Experimentally, CrB2 (hexagonal C32 (AlB2-type), P6/mmm) has an ordered moment of 0.5 μB (single crystal, for Cr, neutron scattering). Within PBEsol, CrB2 in Cmmm (spin-parallel state) is found to have a largest local magnetic moment (spin contribution) of 0.728 μB, a density of states within about 0.4 eV of the Fermi energy of 0.743 states/eV per atom and an electron spin polarization in an energy window around EF of 44.52 %. Within r2SCAN, Cs2InH5 in P4/mmm (-1% uniaxial strain along [110]) is found to have a computed lowest direct bandgap of 2.366 eV. Within LDA, ordered VS0.8Se1.2 in P3m1 is found to have a density of states within about 0.4 eV of the Fermi energy of 0.671 states/eV per atom. Within optB88-vdW, InB4N2Sb3 in R3m is found to have a density of states within about 0.2 eV of the Fermi energy of 0.162 states/eV per atom. Within HSE06, Ag7Pb3 in C2/m (at 7.5 GPa) is found to have a volume of 19 Å³ per atom. Within LDA, TaNbO in P4mm is found to have a density of states within about 0.2 eV of the Fermi energy of 0.598 states/eV per atom. Within EV93, La2Bi4O9 in C2 is found to have an orientationally averaged effective hole mass (harmonic average) of 2.162 m0. Within r²SCAN-L, Fe3Al2Ge in P-3m1 (same cell size and shape as Fe3Al2Si) is found to have a net magnetic moment μ of 0.2 Bohr magnetons per atom. Within r²SCAN+D3(BJ), β-TeO2 ((001)-plane biaxial strain: -4.5%, cell clamped out of plane) is found to have an energy difference ΔE with respect to the unstrained lattice of 24.96 meV per atom and a mean in-plane stress (negative in compression) of -6.143 GPa. PbGe3O8 in Immm was studied in SCAN+rVV10, where its computed Eg equals 1.0 eV. Within r2SCAN, Ti4Co2AgIn4 in P2/m (+2.4% biaxial strain in the (001) plane, other dimensions held) is found to have an average distance from each atom to its closest neighbor of 2.603 angstrom, a shortest Ti–X distance (X in the first shell) of 2.407 angstrom and a longest Ti–neighbour distance in the first coordination sphere of 2.582 angstrom. C5H7Br2N5 in Pnma was studied in sX-LDA, where its computed lowest direct bandgap equals 3.353 eV. luzonite Cu3AsS4 (biaxially strained by -2.4% in the (100) plane) was studied in r2SCAN, where its density of states within about 0.2 eV of the Fermi energy equals 0.055 states/eV per atom, its energy difference ΔE with respect to the unstrained lattice equals 6.904 meV per atom and its mean in-plane stress (negative in compression) equals -2.470 GPa. AgAl2S3I in Cm was studied in PET-OMat-S (machine-learned potential), where its volume equals 25 Å³ per atom. Within TM, BeMnO2 in I-42d (remark: not the ground state) is found to have a formation energy per atom of -2.0 eV per atom. ordered In0.5Al0.5As0.5Sb0.5 in P4/mmm (same cell size and shape as InGaAsSb) was studied in PET-MAD-S 1.6 (machine-learned potential), where its B0 equals 60 GPa.